At the HISS level, MoPt in Pmma shows a calculated band gap of 0.0 eV. According to DFT (PBEsol), monoclinic GaAl2SbP2 in Cm, #8 has a G_H of 40.55 GPa, an E_Hill of 102.6 GPa, an isotropic Poisson ratio (VRH) of 0.265, a Vickers hardness (empirical model) of 6.123 GPa and a longitudinal sound velocity v_l (polycrystalline) of 5.835 km/s. At the r2SCAN meta-GGA level, tetragonal BaRu2P2 in I4/mmm, #139 shows a lowest ω_opt(Γ) (< 0 if imaginary) of 76.59 cm^-1. At the WC+SOC level, HfAl5 in Cmmm shows a near-Fermi-level density of states (DOS, window half-width ≈ 0.2 eV) of 0.530 states/eV per atom. At the HSE06 hybrid DFT level, rhombohedral Na2LiRhCl6 in R3, #146 shows a lowest ω_opt(Γ) (< 0 if imaginary) of 65.94 cm^-1. At the PBEsol+DMFT level, trigonal W2VSi2C5 in P3m1, #156 shows a highest long-lived on-site d-electron moment in the paramagnetic (PM) phase of 0.100 Bohr magnetons, a highest instantaneous on-site magnetic moment of the d electrons of 1.686 Bohr magnetons and a quasiparticle mass enhancement of 1.053. According to HSE06 hybrid DFT, hexagonal LiO in P63/mmc (-0.5% uniaxial strain along [11-20]) has a calculated band gap of 4.2 eV. As measured, unstrained LiO (P63/mmc) has an optical gap of 3.0 eV (powder, 295 K, UV/Vis diffuse reflectance). According to r2SCAN meta-GGA, CsVOBrCl3 in P1 (+2% biaxial strain in the (100) plane) has an a-axis lattice constant of 5.310 Å, a unit-cell parameter b of 6.420 Å, a c-axis length of 7.178 Å, a ρ_calc of 3.093 g/cm^3, a mean nearest-neighbour (NN) spacing of 2.273 Å and a minimum first-shell distance around Cl of 2.254 Å.